Ag3GeTe4 [I-42m] was studied in r²SCAN+rVV10, where its formation enthalpy equals -0.04 eV atom⁻¹.
Within r²SCAN, Na4Mg(SCN)6 [P-31c] is found to have a bulk modulus K of 13 GPa.
Within the RPA on the bulk modulus (on r²SCAN's orbitals), Au2ZrAl [Pmmn] is found to have a bulk modulus in the random-phase approximation of 152 GPa.
YMgNi4 [F-43m] was studied in r²SCAN, where its formation enthalpy equals -0.34 eV atom⁻¹.
The (213) surface plane of TaIr2Zn [I4/mmm] was studied in r²SCAN, where its workfunction equals 4.74 eV.
Within r²SCAN, the (11-23) surface plane of corundum-type titanium(III) oxide [R-3c] is found to have a workfunction of 2.94 eV. As measured, Ti2O3 (R-3c) has a work function of 3.9 eV (single crystal, (10-12) face, UHV cleaved).
Within r²SCAN, CePdPtGe2 [P4/nmm] is found to have a volume of 19.1 Å^3/atom.
Sr3SnI2 [Immm] was studied in r²SCAN, where its formation enthalpy equals -1.34 eV atom⁻¹.
YNi5Ga7 [Imm2] was studied in r²SCAN, where its bulk modulus K equals 137 GPa.
Mn5SiC [Cmcm] was studied in r²SCAN, where its largest local moment equals 3.68 Bohr magnetons, its μ_0M_s equals 0.80 T, its magnitude of the spin polarization at the Fermi level equals 24 % and its E(lowest non-FM order) − E(FM) equals -121 meV per magnetic atom. In the lab, Mn5SiC (Cmc21) shows an ordered moment of 2.42 μB (for Mn, the largest of six sites, at 4 K, by neutron diffraction, on a powder) and a net moment of 0.3 μB/atom (at 3 K, by magnetisation measurements, on a powder).
Within r²SCAN, Nb2VC2 [C2/m] is found to have a volume of 12.2 Å^3/atom.
ordered Sr0.25Ca0.75O [R-3m] was studied in HSE06, where its calculated bandgap equals 5.03 eV.